DFT results

r2SCAN meta-GGA run on rhombohedral Ta₂PtAl₃ in R-3m finished: formation energy = -0.7 eV per atom
SevenNet-0 (machine-learned potential) run on tetragonal Pt₅SnSb in P4/mmm finished: formation energy = -0.3 eV per atom
PET-OMat-S (machine-learned potential) run on hexagonal NpN in P6₃mc finished: formation energy = -1.0 eV per atom [measured: NpN (Fm-3m): formation enthalpy = -305 kJ/mol, or -1.58 eV/atom (298.15 K, assessed value, from vaporisation data near 2000 K, vapour pressure measurements)]
HSE06 hybrid DFT run on D0a TaNi₃ finished: formation energy = -0.3 eV per atom
WC run on rhombohedral In₆MoO₁₂ in R-3 (remark: doubtful: it includes the strain energy of another functional's geometry) finished: formation energy = -1.7 eV per atom
vdW-DF2 run on NiGaSi2O6 in R3, R3 order with 50% unlike pairs (remark: doubtful: it includes the strain energy of another functional's geometry) finished: formation energy = -1.9 eV per atom
PET-OMat-S+D3(BJ) (machine-learned potential) run on cubic SiS₂ in Pa-3 finished: formation energy = -0.4 eV per atom [measured: SiS2 (Ibam): formation enthalpy = -250.6 kJ/mol (298 K)]
DFT-LDA run on rhombohedral CaBi₂ZrO₆ in R3 (remark: doubtful: it includes the strain energy of another functional's geometry) finished: formation energy = -2.5 eV per atom
PET-OMat-S (machine-learned potential) run on orthorhombic Ir₃CuZn₄ in Cmcm finished: formation energy = -0.2 eV per atom
r2SCAN+D3(BJ) run on trigonal W₂MoSe₄Te₂ in P3m1 finished: formation energy = -0.5 eV per atom
PET-OMat-S (machine-learned potential) run on CsCl-type LaSb finished: formation energy = -1.0 eV per atom [measured: LaSb (Fm-3m): formation enthalpy = -261.1 kJ/mol (300 K, direct-reaction isoperibol calorimetry)]
r2SCAN+D3(BJ) run on ScGa2Sb3As6 in P3m1 finished: formation energy = -0.1 eV per atom
r2SCAN meta-GGA run on tetragonal CaRhCoP₂ in I-4m2 (remark: doubtful: it includes the strain energy of another functional's geometry) finished: formation energy = -0.9 eV per atom
DFT-LDA run on Sn3Ge2C7 in P3m1 (remark: doubtful: it includes the strain energy of another functional's geometry) finished: formation energy = 1.0 eV per atom
SevenNet-l3i5 (machine-learned potential) run on orthorhombic SrCaSe₄ in Imma finished: formation energy = -1.3 eV per atom
r2SCAN+rVV10 run on orthorhombic Zr₃Pd₄Si₄ in Immm finished: formation energy = -1.0 eV per atom
HSE06 hybrid DFT run on Mn3FePt4 in P4/mmm (remark: not the ground state; doubtful: the cell isn't fully relaxed) finished: formation energy = -0.7 eV per atom
RPA@r2SCAN run on MoCoGaC in P-3m1 finished: formation energy = 0.0 eV per atom
DFT (PBEsol) run on tetragonal Si₂ZrGeO₈ in I-42m finished: formation energy = -2.4 eV per atom
PET-MAD-S 1.6 (machine-learned potential) run on Ti2WB2 in P4/mbm finished: formation energy = -0.7 eV per atom
PET-OMat-S (machine-learned potential) run on monoclinic Ag₄Au₅Zn in P2/m finished: formation energy = -0.1 eV per atom
r2SCAN meta-GGA run on monoclinic Pt₅Ni₇ in P2 (remark: doubtful: it includes the strain energy of another functional's geometry) finished: formation energy = -0.1 eV per atom
DFT-LDA run on tetragonal ScSi₂ in I4/mmm finished: formation energy = -0.4 eV per atom
SevenNet-l3i5 (machine-learned potential) run on trigonal RuNb₃C₂N₂ in P3m1 finished: formation energy = -0.3 eV per atom